Simulation summary

- Hf3TaNb2C6 in #164, neutral Hf vacancy (V_Hf) (site 2 of 2), vs. pure elements, 36 atoms/cell: SevenNet-0 (machine-learned potential) defect formation energy 5.73 eV
- Sr2CuO2Br2 in #139, (100) surface, 8.0 Å slab: LDA specific surface energy 1.07 J/m^2
- orthorhombic magnesium germanium nitride in #33: WC computed smallest valence-to-conduction band gap at the same k-point 2.968 eV; vs measured: MgGeN2 (Pna21): band gap 4.28 eV (film, optical transmittance)
- LiAg2Ge in Fm-3m: rSCAN computed band gap 0.00 eV